DFT results

As measured, unstrained ZrS (P4/nmm) has a volume of 19.88 Å³/atom (diffraction). We ran DFT-r2SCAN on zirconium monosulfide (ZrS) [P4/nmm] (-0.8% isotropic strain within the (110) plane) and found that its mean atomic volume is 17.8 Å³ per atom. We ran r²SCAN0 on Ca2Ba2As2O [I4/mmm] and found that its mean atomic volume is 26.8 Å³ per atom. We ran CHGNet 0.3.0 (machine-learned potential) on Si3C [P-3m1] (+1% uniaxial strain along [11-20]) (remark: doubtful: it relaxed to a cell whose proportions differ from the given one's by over 8%) and found that its mean atomic volume is 14.0 Å³ per atom. We ran DFT-r2SCAN on HgPbSTe [Pmm2] and found that its mean atomic volume is 35.6 Å³ per atom.